Simulation summary

formula	symmetry	system	theory	remark	result	measured
Mg6SeS5	P-62m	-	PET-OMAD-S (machine-learned potential)	-	formation energy -1.43 eV/atom	-
SnCu₅	No. 155	-	PBEsol	-	out-of-plane (c-axis) ρλ product 11.51 10⁻¹⁶ Ω m²	-
Zn₃Mg₂S₂Se₃	No. 160	-	r2SCAN+rVV10	-	hole effective mass (harmonic mean over directions) 0.457 mₑ	-
LaYCu2S4	P-3m1	-	PBEsol	doubtful: two programs disagree under PBEsol	Δn (n_e − n_o) 0.226	-
RaNa₄P₂	No. 166	-3% axial strain in the [11̄00] direction	HSE06	-	volume per atom 25.8 Å³ per atom	-
AlIn3Se8	Cm	-	PET-OMat-S+D3(BJ) (machine-learned potential)	-	formation energy -0.43 eV/atom	-
HgBe3STe3	Amm2	-	PBEsol	-	formation energy -0.37 eV/atom	-
TlLaO₃	No. 194	-	SevenNet-0 (machine-learned potential)	-	lowest Γ-point phonon frequency excluding acoustic modes (imaginary reported as negative) 40.78 cm⁻¹	-
CuAu-ordered GaCuS₂	-	-	r2SCAN	without LO-TO splitting	ω_max(Γ) 337 cm⁻¹	GaCuS2 (chalcopyrite, I-42d): highest zone-centre phonon = 372 cm⁻¹ (Raman spectroscopy)
Ta3HfW2	P4/mmm	-	RPA@r2SCAN	-	formation energy 0.02 eV/atom	-
PdInAgCu	P4mm	-	r2SCAN+D3(BJ)-ATM+SOC	-	formation energy -0.08 eV/atom	-
Sn₃ZrS₈	No. 166	-	rVV10	without LO-TO splitting	ω_max(Γ) 315 cm⁻¹	-
GaAgRbF₅	No. 47	-	r2SCAN	without LO-TO splitting	ω_max(Γ) 562 cm⁻¹	-
ScMn2Si2	I4/mmm	-	LDA	-	N(E) within ~0.2 eV of E_F 0.639 states/eV per atom; near-E_F spin polarization 25.15 %; maximum site-projected spin moment 1.599 μ_B	-
Rb3LuBr6	R-3	-	LAK	doubtful	hole effective mass (harmonic mean over directions) 5.130 mₑ	-
CuPtCoTi	No. 216	-	HSE06	-	N(E) within ~0.2 eV of E_F 0.170 states/eV per atom; mean magnitude of the group velocity on the Fermi surface 4.497 10⁵ m/s	-
ThO2	Fm-3m	-	HSE06+BSE	doubtful	exciton binding energy (lowest direct state) 0.527 eV; n(589 nm) with excitonic effects 2.184	refractive index = 2.1113 (at 589 nm)
NbWSiC3	P3m1	+1.6% biaxial strain in the (10-10) plane, other dimensions held	r2SCAN-L	-	N(E) within ~0.2 eV of E_F 0.446 states/eV per atom; energy difference ΔE with respect to the unstrained lattice 9.734 meV atom⁻¹; average in-plane stress (tensile positive) 7.952 GPa	-
Hg₂GeSiAs₄	No. 82	+1% axial strain in the [001] direction	PET-OMat-S (machine-learned potential)	-	energy difference ΔE with respect to the unstrained lattice 0.372 meV atom⁻¹; uniaxial normal stress (compression negative) 0.459 GPa	-
Sn₂Cd₂AsP₃	No. 5	-	HSE06	-	formation energy -0.18 eV/atom	-
CaClI	No. 12	at 1 GPa	PBEsol+D3	-	volume per atom 30.9 Å³ per atom	-
ZnRh₂Ru	No. 119	-	r2SCAN	-	crystallographic density D_x 11.40 g/cc; mean nearest-neighbor separation 2.649 Å; a-axis length 3.746 Å; c lattice constant 7.729 Å; ⟨d⟩ from the Ru site to its 12 NNs 2.677 Å	-
Rb₂Sb₂STe₂Se	No. 1	-	r2SCAN+D3(BJ)	-	theoretical band gap E_g 1.43 eV	-
CdCa₄Ba	No. 123	-	LDA	-	N(E) within ~0.2 eV of E_F 1.140 states/eV per atom	-
Ir₂SbAsTe₂	No. 6	-	mBEEF	-	volume per atom 21.2 Å³ per atom	-
Ga₄AuAgCa₆	No. 139	-	PET-OMat-S (machine-learned potential)	-	formation energy -0.48 eV/atom	-
CoCeSi₂	No. 63	-	PBEsol	-	crystallographic density D_x 6.501 g/cc; mean nearest-neighbor separation 2.480 Å; a-axis length 3.987 Å; b 16.44 Å; c lattice constant 3.979 Å; ⟨d⟩ from the Ce site to its 15 NNs 3.097 Å	-
Sn₃Si₄C₃	No. 160	biaxially strained by +1% in the (0001) plane	r2SCAN	doubtful	N(E) within ~0.2 eV of E_F 0.135 states/eV per atom; energy difference ΔE with respect to the unstrained lattice 1.878 meV atom⁻¹	-
BeTe	No. 136	-2% axial strain in the [110] direction	r2SCAN	-	average transverse strain 0.603 %	-
graphite (C)	P63/mmc	-	HISS	-	theoretical band gap E_g 0.00 eV	band gap = 0.0 eV (graphite, 0 K)
WCs₂O₂S₂	No. 15	-	r2SCAN+rVV10+SOC	-	theoretical smallest direct gap 3.087 eV	-
Sn₂C₃Si₃	No. 35	-	r2SCAN	without LO-TO splitting	ω_max(Γ) 1171 cm⁻¹	-